{"compound": "γ-TiCu", "system": "(110) surface, 6.6 Å film", "method": "DFT-LDA", "density of states within about 0.2 eV of the Fermi level [states/eV per atom]": 1.029}
{"compound": "tungsten mononitride", "system": "film, in (11-20) orientation,, about 7 Å thick, with Cr for the outermost W", "method": "vdW-DF-cx", "density of states within about 0.2 eV of the Fermi level [states/eV per atom]": 0.412, "spin polarisation near the Fermi level [%]": 58.41, "largest spin moment on one atom [μB]": 2.515}
{"compound": "β-LiPb", "space_group": "Pm-3m", "system": "(110) surface, 9.9 Å film", "method": "r²SCAN+D3(BJ)", "density of states within about 0.2 eV of the Fermi level [states/eV per atom]": 0.436}
{"compound": "ordered PtGe0.5Si0.5", "space_group": "P21", "system": "(001) surface, 10.9 Å film", "method": "GGA-PBEsol", "density of states within about 0.2 eV of the Fermi level [states/eV per atom]": 0.381}
{"compound": "CeLaAl2Si2 (cerium lanthanum aluminum silicide)", "space_group": "Imm2", "method": "GGA-PBEsol", "density of states within about 0.2 eV of the Fermi level [states/eV per atom]": 1.353, "spin polarisation near the Fermi level [%]": 77.28, "largest spin moment on one atom [μB]": 0.768}
{"compound": "δ-dinickel silicide", "system": "(010) surface, 7.4 Å film", "method": "GGA-PBE", "density of states within about 0.2 eV of the Fermi level [states/eV per atom]": 0.571}
{"compound": "Li9Al4 intermetallic", "space_group": "P-1", "system": "(110) surface, 13.0 Å film", "method": "GGA-PBE", "density of states within about 0.2 eV of the Fermi level [states/eV per atom]": 0.408}
{"compound": "W3GeSi5", "space_group": "Fmm2", "system": "(100) surface, 6.8 Å film", "method": "GGA-PBEsol", "density of states within about 0.2 eV of the Fermi level [states/eV per atom]": 0.705}
{"compound": "NaBi", "space_group": "P4/mmm", "system": "(110) surface, 9.6 Å film", "method": "r²SCAN", "remark": "doubtful", "density of states within about 0.2 eV of the Fermi level [states/eV per atom]": 0.321}
{"compound": "PdNiGe2 (palladium nickel germanide)", "space_group": "Pmn21", "system": "(100) surface, 7.0 Å film", "method": "DFT-LDA", "density of states within about 0.2 eV of the Fermi level [states/eV per atom]": 0.470}
{"compound": "NaYBi intermetallic", "space_group": "I4/mmm", "system": "(001) surface, 8.3 Å film", "method": "GGA-PBE", "density of states within about 0.2 eV of the Fermi level [states/eV per atom]": 0.583}
{"compound": "MnP-type platinum monogermanide", "system": "(001) surface, 9.1 Å film", "method": "AM05", "density of states within about 0.2 eV of the Fermi level [states/eV per atom]": 0.441}
{"compound": "ordered W0.5Mo0.5Si2", "system": "film, in (100) orientation,, about 8 Å thick ({001} on the underlying tetragonal axes)", "method": "LDA (VWN)", "density of states within about 0.2 eV of the Fermi level [states/eV per atom]": 0.564}
{"compound": "Ag2NiSn intermetallic", "space_group": "P4/nmm", "system": "(100) surface, 8.3 Å film", "method": "DFT-LDA", "remark": "doubtful", "density of states within about 0.2 eV of the Fermi level [states/eV per atom]": 0.373}
{"compound": "Hf2Ag intermetallic", "space_group": "I4/mmm", "system": "(100) surface, 8.0 Å film", "method": "GGA-PBEsol", "density of states within about 0.2 eV of the Fermi level [states/eV per atom]": 0.996}
{"compound": "body-centered cubic tantalum metal", "system": "(110) surface, 11.6 Å film", "method": "GGA-PBEsol", "density of states within about 0.2 eV of the Fermi level [states/eV per atom]": 1.330}
{"compound": "TaTiSi2 (tantalum titanium silicide)", "space_group": "Cmmm", "method": "GGA-PBE", "density of states within about 0.2 eV of the Fermi level [states/eV per atom]": 0.509}
{"compound": "TiNiCu intermetallic", "space_group": "I4mm", "system": "(110) surface, 8.7 Å film", "method": "GGA-PBE", "density of states within about 0.2 eV of the Fermi level [states/eV per atom]": 0.571}
{"compound": "IrO2", "system": "(100) film, about 11 Å thick, with Se for the outermost O", "method": "GGA-PBE", "density of states within about 0.2 eV of the Fermi level [states/eV per atom]": 0.701}
{"compound": "TiGeSi", "space_group": "F222", "system": "(110) surface, 6.3 Å film", "method": "r²SCAN", "density of states within about 0.2 eV of the Fermi level [states/eV per atom]": 0.426}
{"compound": "LaSbTe", "space_group": "P4/nmm", "system": "(100) surface, 6.5 Å film", "method": "GGA-PBE", "remark": "doubtful", "density of states within about 0.2 eV of the Fermi level [states/eV per atom]": 0.868}
{"compound": "CoCuAl", "space_group": "F-43m", "system": "(110) surface, 5.8 Å film", "method": "GGA-PBE", "remark": "doubtful", "density of states within about 0.2 eV of the Fermi level [states/eV per atom]": 0.842, "spin polarisation near the Fermi level [%]": -47.22, "largest spin moment on one atom [μB]": 1.376}
{"compound": "AuSn4 intermetallic", "system": "film, in (001) orientation,, about 10 Å thick, with Ga for the outermost Sn", "method": "GGA-PBE", "density of states within about 0.2 eV of the Fermi level [states/eV per atom]": 0.498}
{"compound": "L12 Fe3Pt", "system": "(111) surface, 6.5 Å film", "method": "GGA-PBE", "density of states within about 0.2 eV of the Fermi level [states/eV per atom]": 1.323, "spin polarisation near the Fermi level [%]": -74.01, "largest spin moment on one atom [μB]": 2.886}
{"compound": "L21 Ni2MnIn", "method": "GGA-PBE", "density of states within about 0.2 eV of the Fermi level [states/eV per atom]": 0.688, "mean Fermi velocity [10⁵ m/s]": 4.686, "spin polarisation near the Fermi level [%]": -34.59, "largest spin moment on one atom [μB]": 3.548, "experiment": "ordered moment = 3.7 μB (for Mn, 15 K, XMCD)"}
{"compound": "NiFe intermetallic", "space_group": "P-6m2", "system": "(11-20) surface, 8.8 Å film", "method": "GGA-PBE", "density of states within about 0.2 eV of the Fermi level [states/eV per atom]": 1.007, "spin polarisation near the Fermi level [%]": -62.19, "largest spin moment on one atom [μB]": 2.983}
{"compound": "hcp zinc", "space_group": "P63/mmc", "method": "MS2", "density of states within about 0.2 eV of the Fermi level [states/eV per atom]": 0.186, "mean Fermi velocity [10⁵ m/s]": 14.89}
{"compound": "MnZn intermetallic", "space_group": "Pm-3m", "system": "(110) surface, 8.5 Å film", "method": "DFT-LDA", "remark": "not the ground state", "density of states within about 0.2 eV of the Fermi level [states/eV per atom]": 1.030, "spin polarisation near the Fermi level [%]": -61.15, "largest spin moment on one atom [μB]": 3.089}
{"compound": "WGeSi", "space_group": "Cmcm", "system": "(100) surface, 9.2 Å film", "method": "GGA-PBEsol", "remark": "doubtful", "density of states within about 0.2 eV of the Fermi level [states/eV per atom]": 0.499}
{"compound": "W2Mo intermetallic", "space_group": "P-3m1", "method": "PW91", "density of states within about 0.2 eV of the Fermi level [states/eV per atom]": 0.502, "mean Fermi velocity [10⁵ m/s]": 7.971}
{"compound": "rock-salt indium(III) arsenide", "system": "(001) surface, 8.5 Å film", "method": "PBE+D3(BJ)", "density of states within about 0.2 eV of the Fermi level [states/eV per atom]": 0.593}
{"compound": "PtNi2Si6 (platinum nickel silicide)", "space_group": "P-3m1", "system": "(11-20) surface, 3.9 Å film", "method": "GGA-PBE", "density of states within about 0.2 eV of the Fermi level [states/eV per atom]": 0.387}